According to DFT (PBE), WCrO4 (Immm) (under +3% shear between [001] and [010]) has a net magnetization of 0.00 μB/atom.
According to DFT-LDA, B31 nickel monosilicide has a density of states N(E) averaged over approximately EF ± 0.2 eV of 0.239 states/eV per atom.
At the MACE-MPA-0 (machine-learned potential) level, Zr5WN6 (C2/m) (remark: without LO-TO splitting) shows a top zone-centre optical mode of 467 cm⁻¹.
At the r2SCAN meta-GGA level, HfTaC2 (Cm) ((001)-plane biaxial strain: -3%, cell clamped out of plane) shows a mean distance to the closest neighbouring atom of 2.198 Å, a min. Hf–1NN distance of 2.198 Å and a distance from Hf to its farthest first-shell neighbor of 2.285 Å.
Experiment gives MgO (Fm-3m) a bulk modulus of 162.8 GPa (298 K, isothermal). At the DFT-LDA level, MgO (Fm-3m) shows a bulk modulus K of 173 GPa.
As measured, PbSnS2 (Pnma) has an optical gap of 1.05 eV. At the HSE06@PBE level, PbSnS2 (Pmn21) shows a calculated energy gap of 1.65 eV.
At the PET-OMat-S (machine-learned potential) level, CdHgZn2Te4 (I-4) (remark: without LO-TO splitting) shows a top zone-centre optical mode of 167 cm⁻¹.
In experiments on W (Im-3m), the bulk modulus is 314.5 GPa (polycrystal, adiabatic). At the rSCAN level, tungsten shows a bulk modulus K of 331 GPa.
As measured, SrRuO3 (orthorhombic distorted perovskite (GdFeO3 type), Pnma) at ambient pressure has a saturation moment per atom of 0.28 μB (high-field magnetization). According to r2SCAN meta-GGA, cubic SRO (Pm-3m) (P = 7.5 GPa) has a net magnetization of 0.41 μB/atom.
At the DFT (PBE) level, Ru2NiAgAl4 (R-3m) shows an E_form of -0.48 eV/atom.
At the r2SCAN meta-GGA level, Sn2HfSiO8 (R3m) shows a hole conductivity effective mass (directional harmonic mean) of 3.163 m_e.
At the DFT (PBE) level, BaCaZr2O6 (Amm2) (remark: doubtful: it includes the strain energy of another functional's geometry) shows an E_form of -3.34 eV/atom.
According to MACE-MPA-0 (machine-learned potential), NaLaSn2O6 (C2/m) has a VRH shear modulus G of 27.20 GPa, an E_VRH of 68.46 GPa, a Poisson's ratio (Hill) of 0.259, an aggregate compressional wave velocity VP of 4.263 km/s, an isotropic aggregate VS of 2.433 km/s and a ΘD (elastic) of 307.7 K.
According to PET-OMat-S (machine-learned potential), AlAgCu2 (P-3m1) has an E_form of -0.02 eV/atom.
As measured, SrTiO3 (Pm-3m) has an electron mass of 1.5 mₑ (a cyclotron mass, at a low temperature, by quantum oscillations, on electron-doped single crystals). At the BLYP level, SrTiO3 (R3m) (on the lattice of BaTiO3) shows an effective mass of electrons of 1.97 m_e.
According to DFT (PBEsol), cubic BTO (under uniaxial strain of +4.5% in the [001] direction) has a total energy per atom referenced to zero strain of 17.56 meV/atom and a uniaxial tensile stress (negative in compression) of 9.615 GPa.
At the DFT (PBE) level, W2MoN3 (P3m1) ((0001) in-plane biaxial strain of +1%) shows an average volume per atom of 12.0 Å^3/atom.
At the DFT (PBEsol) level, ZrNbO4 (P-4m2) shows a lattice parameter along the a axis of 3.559 Å, a lattice parameter c of 5.060 Å, a density of 6.430 g/cm^3 and a mean distance to the closest neighbouring atom of 2.058 Å.
According to HSE06@PBE, SrHfSi3O9 (P-6c2) (on the lattice of BaHfSi3O9) has a calculated smallest direct gap of 6.487 eV.
According to PET-MAD-S 1.6 (machine-learned potential), copper gallium sulfide (P3m1) ((0001) in-plane biaxial strain of -3%) has a total energy per atom referenced to zero strain of 17.40 meV/atom and a mean in-plane normal stress in the tension-positive convention of -5.029 GPa.
Experimentally, CdF2 (Fm-3m) has an electronic permittivity of 2.4 (fluorite) and a refractive index of 1.56 (at 589 nm, 298 K). According to DFT-LDA, fluorite CdF2 (Fm-3m) has a lowest ω_opt(Γ) (< 0 if imaginary) of 244.3 cm⁻¹, a mean high-frequency relative permittivity of 2.929, a n∞ (orientational average) of 1.711 and a birefringence n∥ − n⊥ relative to the optic axis of 0.000.
Experiment gives BAs (F-43m) a band gap of 1.82 eV (cubic (zinc blende), single crystal, 300 K, UV-visible absorption). According to HSE06@PBE, cubic BAs (F-43m) has a calculated energy gap of 1.84 eV.
At the PBE+D3(BJ) level, a 2D slab of GeSSe (in-plane strain: -2%, biaxial) (remark: doubtful) shows a work function of 5.61 eV.
At the PET-OMat-S (machine-learned potential) level, Zr2GeSiO8 (R3m) shows an average volume per atom of 24.9 Å^3/atom.